| Formula | Symmetry | Theory | Remark | E_f [eV/atom] | experimental value |
|---|---|---|---|---|---|
| MgCdSSe | R3m | PBEsol | - | -0.95 | - |
| HfZrPtS6 | Cm | LDA | doubtful: it includes the strain energy of another functional's geometry | -1.25 | - |
| Ag2ZnF4 | Aem2 | r2SCAN | doubtful: it includes the strain energy of another functional's geometry | -1.62 | - |
| Ge2SnS3 | Pmmn | AM05 | - | -0.32 | - |
| FeCo2Pt5 | Imma | r2SCAN | - | -0.21 | - |
| LaAu4In3 | P4/mmm | r2SCAN | - | -0.42 | - |
| Ga5As4Sb | R-3m | LDA | doubtful: it includes the strain energy of another functional's geometry | -0.04 | - |
| Nb3TaRu4 | P4/mmm | r2SCAN | - | -0.28 | - |
| Fe4CoBi4 | I4/m | PBEsol | - | 0.20 | - |
| CdZnSiO4 | P2/m | PBEsol | - | -1.86 | - |
| Hf4Si2AsS | P-6m2 | r2SCAN | - | -1.01 | - |
| TlMgSbBr6 | P312 | LDA | doubtful: it includes the strain energy of another functional's geometry | -1.20 | - |
| Mg3Y2O6 | R3m | rMS-RPBEl | doubtful: it includes the strain energy of another functional's geometry | -2.82 | - |
| KFeSe2 | C2/c | PBEsol | - | -0.70 | - |
| Ni2In3 | P-3m1 | RPA@r²SCAN | - | -0.23 | formation enthalpy -0.215 eV per atom (at 298 K) |
| 1:2 ordered perovskite Ba3MgTa2O9 | - | HSE06 | - | -3.12 | - |
| Mo3Hg | Pm-3n | MS-B86bl | - | 0.33 | - |
| AmCl3 | P63/m | MS0 | - | -2.07 | formation enthalpy -978 kJ/mol (solution calorimetry) |
| HfTa3C4 | C2/m | PBEsol | - | -0.79 | - |
| La2Ir2Ag | Cmmm | PBEsol | - | -0.46 | - |
| SrPt2GaAl | I-4m2 | r²SCAN+rVV10 | doubtful: it includes the strain energy of another functional's geometry | -0.97 | - |
| Ca2Ir4ZnGa3 | P-4m2 | r2SCAN | - | -0.58 | - |
| MgHgTe2 | Pmn21 | PET-OMAD-S (machine-learned potential) | - | -0.47 | - |
| BaBiSe2F | P4/nmm | r2SCAN | - | -1.95 | - |
| SnGe3Pb6 | Imm2 | PET-MAD-S 1.6 (machine-learned potential) | - | 0.19 | - |
| BiCl5 | P63/mmc | rev-vdW-DF2 | - | -0.59 | - |
| C14H4S12 | P21 | r²SCAN+D3(BJ) | - | 0.23 | - |
| RhNi2Cu2Al5 | P4mm | r2SCAN | - | -0.59 | - |
| Zr2Au4Zn3 | C2/m | r²SCAN+SOC | doubtful: it includes the strain energy of another functional's geometry | -0.43 | - |
| Ca3Lu3As2PS3 | Cm | r²SCAN+D3(BJ) | - | -2.08 | - |
| Ru2GeSi | P21 | MACE-MPA-0 (machine-learned potential) | - | -0.47 | - |
| CaRhFeP2 | I-4m2 | LDA | - | -1.01 | - |